| crystal | space group | system | theory | remark | theoretical lowest direct bandgap [eV] | measured |
|---|---|---|---|---|---|---|
| rubidium lanthanum hafnium sulfide RbLaHf2S6 | P4/mmm | - | AM05 | - | 0.713 | - |
| B3PSb2 | P3m1 | +2% biaxial strain in the (0001) plane | DFT (PBE) | - | 0.701 | - |
| AgCu5I6 | Pm | -0.75% uniaxial strain along [010] | HSE06+D3(BJ) | - | 2.504 | - |
| AlBNP | P3m1 | - | DFT (PBE) | - | 1.305 | - |
| B1 calcia | - | at 12 GPa | GW (G0W0 from LDA) | - | 6.524 | CaO (NaCl structure, Fm-3m) at ambient pressure: smallest direct gap = 6.88 eV (2 K, at X) |
| TaO2F | P4/mmm | +0.75% uniaxial strain along [110] | DFT (PBE) | - | 2.199 | unstrained TaO2F (perovskite-type with empty A site, Pm-3m): band gap = 4.1 eV (powder, diffuse reflectance) |
| NaCu3O2 | R-3m | at 10 GPa | hybrid DFT (HSE06) | - | 2.879 | - |
| ordered WS1.25Se0.75 | Pm | Pm order with 46% unlike pairs | r²SCAN0 | - | 2.629 | - |
| zinc-blende InP | F-43m | +1% biaxial strain in the (001) plane | WC | - | 0.184 | unstrained InP (zinc-blende, F-43m): band gap = 1.29 eV |
| InAlPAs | Pmm2 | +1.5% biaxial strain in the (001) plane, other dimensions held | PW91 | - | 0.738 | - |
| intermetallic TaMnCoAl | F-43m | +1.5% uniaxial strain along [110], other dimensions held | PW91 | doubtful: the gap is so narrow that the bands may be crossed or inverted | 0.092 | - |
| vacancy-ordered double perovskite cesium hexachlorostannate(IV) | Fm-3m | -3% biaxial strain in the (001) plane | GW (G0W0 from PBE) | - | 4.892 | unstrained Cs2SnCl6 (Fm-3m): optical gap = 4.89 eV (powder, diffuse reflectance) |
| cubic perovskite strontium titanium oxide | - | - | GW (G0W0 from PBE) | - | 3.748 | smallest direct gap = 3.75 eV (cubic perovskite) |
| ScSbSe2Te | - | 2D slab, +2% biaxial strain in its plane | hybrid DFT (HSE06) | - | 1.134 | - |
| In2BiSbSe3Te3 | - | 2D slab | DFT (r2SCAN) | - | 0.941 | - |
| TiGeSiO6 | P2 | -3% biaxial strain in the (001) plane, other dimensions held | DFT (PBEsol) | - | 4.570 | - |
| antifluorite lithium sulphide | Fm-3m | +1% biaxial strain in the (001) plane | HSE06@PBE | - | 5.288 | - |
| Cs2S3 | Cmc21 | +5.4% shear strain between [010] and [001] | HSE06@PBE | - | 2.445 | - |
| HgTe | P3221 | - | GW (G0W0 from PBE) | - | 1.253 | HgTe (F-43m): band gap = 0 eV (a semimetal, at an unstated temperature) |
| monoclinic zirconium oxide | - | - | DFT (PBE) | - | 3.714 | smallest direct gap = 5.3 eV (monoclinic, electron energy loss spectroscopy) |
| Cs4BiTaCl12 | R-3m | -0.5% biaxial strain in the (0001) plane | PBE0@PBE | - | 3.069 | - |
| Sr2GaNbO6 | P4/mmm | - | HSE06@PBE | - | 3.469 | Sr2GaNbO6 (I4/m): band gap = 3.8 eV (powder, diffuse reflectance) |
| barium lead zirconium oxide BaPbZr2O6 | Amm2 | - | PBE0@PBE | - | 5.871 | - |
| Cd3F2Br2Cl2 | Fmmm | +1% uniaxial strain along [001] | HSE06@PBE | - | 3.338 | - |